Computed values

| Compound | Space group | Theory | Mean atomic volume [Å³ per atom] | experimental value |
|---|---|---|---|---|
| Ta7Ag | Im-3m | r2SCAN | 17.8 | - |
| LN-type zinc metastannate | - | HSE06 | 11.3 | - |
| potassium hexafluoroarsenate | R-3m, no. 166 | r2SCAN | 14.0 | volume 14.11 Å³/atom (diffraction) |
| thallium(III) chloride | C2/m, no. 12 | r2SCAN+D3(BJ) | 27.9 | - |